{"formula": "LaNb7O19", "sg": "P321, #150", "xc": "r2SCAN+rVV10", "volume [Å3/atom]": 12.5, "experiment": "volume = 12.58 Å³/atom (diffraction)"}
{"formula": "W2SbAs3O12", "sg": "Pm", "xc": "r2SCAN", "volume [Å3/atom]": 13.7}
{"formula": "Sc4C2S", "sg": "R-3m, #166", "xc": "r2SCAN", "volume [Å3/atom]": 16.5}
{"formula": "Li4Fe(As3O9)2·4H2O", "sg": "P-1", "xc": "r2SCAN+U", "volume [Å3/atom]": 11.4}
{"formula": "PrP3O9·5H2O", "sg": "P-1", "xc": "r2SCAN+rVV10", "volume [Å3/atom]": 10.2}
{"formula": "ZnGaAsS", "sg": "R3m, #160", "xc": "HSE06", "volume [Å3/atom]": 21.6}
{"formula": "ordered Hf0.5Zr0.5S3", "sg": "Pm, #6", "xc": "rev-vdW-DF2", "volume [Å3/atom]": 20.6}
{"formula": "SrMnPF", "sg": "P4/nmm, #129", "xc": "r2SCAN", "volume [Å3/atom]": 18.3}
{"formula": "Na2Mg(CO3)2", "sg": "R-3", "xc": "rev-vdW-DF2", "volume [Å3/atom]": 10.5, "experiment": "volume = 10.52 Å³/atom (diffraction)"}
{"formula": "VS4I", "sg": "P-1", "xc": "r2SCAN+rVV10", "volume [Å3/atom]": 24.9}
{"formula": "Ag2ZnSiTe4", "sg": "I-4", "xc": "r2SCAN", "volume [Å3/atom]": 30.0}
{"formula": "Sr2VO4", "sg": "I4/mmm, #139", "xc": "r2SCANh", "volume [Å3/atom]": 13.1}
{"formula": "HgBiSb", "sg": "Cm", "xc": "PBEsol", "volume [Å3/atom]": 28.8}
{"formula": "Sc4CoPt", "sg": "I422", "xc": "r2SCAN", "volume [Å3/atom]": 19.9}
{"formula": "V2O3", "sg": "Ibca, #73", "xc": "r2SCAN+U", "volume [Å3/atom]": 10.4, "experiment": "V2O3 (R-3c): volume = 9.91 Å³/atom (diffraction)"}
{"formula": "ErNi2P2", "sg": "I4/mmm, #139", "xc": "r2SCAN", "volume [Å3/atom]": 13.7}
{"formula": "Th(TeO3)2", "sg": "P2_1/c, #14", "xc": "r2SCAN", "volume [Å3/atom]": 16.3}
{"formula": "La2Ni2Ag", "sg": "Cmmm, #65", "xc": "r2SCAN", "volume [Å3/atom]": 21.9}
{"formula": "Zr6CN2", "sg": "P-31m, #162", "xc": "r2SCAN", "volume [Å3/atom]": 16.7}
{"formula": "BiSc4Te3", "sg": "P6_3/mmc, #194", "case": "non-spin-polarized", "xc": "r2SCAN+rVV10", "volume [Å3/atom]": 25.8}
{"formula": "Co8Ge", "sg": "I4/mmm, #139", "xc": "PBEsol", "volume [Å3/atom]": 10.6}
{"formula": "MgSc2S3", "sg": "I4/mmm", "xc": "r2SCAN", "volume [Å3/atom]": 17.7}
{"formula": "wadeite-type Rb2TiSi3O9", "xc": "HSE06", "volume [Å3/atom]": 13.8, "experiment": "volume = 13.65 Å³/atom (diffraction)"}
{"formula": "Li3Mg8Ag", "sg": "C2/m, #12", "xc": "r2SCAN", "volume [Å3/atom]": 20.1}